DFT results

formula, symmetry, system, method, remark, result, observed
WOs₃, "Pmmn, No. 59", -, PBEsol, -, density of states within about 0.2 eV of the Fermi level 0.781 states/eV per atom; shear modulus (Hill average) 238.9 GPa; Young's modulus (Hill average) 598.0 GPa; Poisson's ratio (Hill average) 0.252; longitudinal speed of sound in a polycrystal 5.737 km/s; transverse speed of sound in a polycrystal 3.305 km/s, -
brownmillerite-type dicalcium aluminate, -, at 8 GPa, SCAN, -, calculated smallest direct gap 4.447 eV, -
CoAl2SO8, Cmmm, +1.6% biaxial strain in the (001) plane, HSE12s, -, largest spin moment on one atom 1.167 μB, -
Ba2SnGeO6, P4/mmm, +1.2% biaxial strain in the (001) plane, rSCAN, -, volume 13.3 Å³/atom, -
GaBr₂I, "P6₃/mmc, No. 194", -, LDA, -, calculated smallest direct gap 1.448 eV, -
Nb₄Pd₄Si₃Ge, "Pm, No. 6", -3.6% uniaxial strain along [010], PBEsol, -, calculated band gap 0.00 eV, -
Ga₃NSb₂, "P3m1, No. 156", -, PET-MAD-S 1.6 (machine-learned potential), -, formation energy 0.11 eV/atom, -
V₃Mn₂Al, "P4/mmm, No. 123", -, PET-OMat-S (machine-learned potential), -, lowest optical phonon at the zone centre (negative if imaginary) 132.5 cm⁻¹, -
MnIr₂, "Cmcm, No. 63", -, MS1, not the ground state; doubtful: it includes the strain energy of another functional's geometry, formation energy -0.05 eV/atom, -
SnGe₈Si₃, "P3m1, No. 156", -, PBEsol, -, volume 22.9 Å³/atom, -
ScSb, P213, -, M06-SX, -, volume 23.6 Å³/atom, ScSb (Fm-3m): volume 25.05 Å³/atom (diffraction)
Mn₂IrCo₂PdAl₂, "Imma, No. 74", -, r2SCAN, -, density of states within about 0.4 eV of the Fermi level 0.382 states/eV per atom; spin polarisation near the Fermi level 24.42 %; largest spin moment on one atom 3.531 μB, -
C₅H₄N₂O₃S₂, "P1̄, No. 2", at 1 GPa, r2SCAN+D3(BJ), without LO-TO splitting, highest zone-center phonon frequency 3548 cm-1, -
LaErAg₂Si₂, "P3̄m1, No. 164", -, HISS, -, net magnetic moment 0.51 μB/atom, -
Hf₃Zr₂N₅, "C2/m, No. 12", on the lattice of Hf3Nb2N5, PBEsol, -, density of states within about 0.2 eV of the Fermi level 0.302 states/eV per atom, -
KWOsO₆, "P312, No. 149", -, TM, -, calculated band gap 0.25 eV, -
TiRuSi, "Pnma, No. 62", -1% uniaxial strain along [010], HSE12s, -, calculated band gap 0.00 eV, -
Pb₆SSeTe₄, "Cm, No. 8", -, optB88-vdW, -, calculated smallest direct gap 0.709 eV, -
AlGa3Te3Se, Cm, -0.5% biaxial strain in the (001) plane, HSE06+D3, -, volume 29.3 Å³/atom, -
SnGeSSe₃, "P2₁/m, No. 11", +3% biaxial strain in the (100) plane, B1WC, -, calculated band gap 1.04 eV, -
tungsten (W), "Fd3̄m, No. 227", -, MACE-MPA-0 (machine-learned potential), -, volume 16.7 Å³/atom, W (Im-3m): volume 15.85 Å³/atom (diffraction)
Ba₃Ti₂MnO₉, "P6₃/mmc, No. 194", -, PBE+U, -, largest spin moment on one atom 3.140 μB, -
PbHfS₃, "R3c, No. 161", "-2.4% biaxial strain in the (0001) plane, other dimensions held", PET-OMat-S (machine-learned potential), -, "energy relative to the unstrained cell 16.66 meV/atom; mean in-plane stress, positive in tension -4.844 GPa", -
Cs3RbK2As2, P3m1, -, PET-MAD-S 1.6 (machine-learned potential), -, lowest optical phonon at the zone centre (negative if imaginary) 36.02 cm⁻¹, -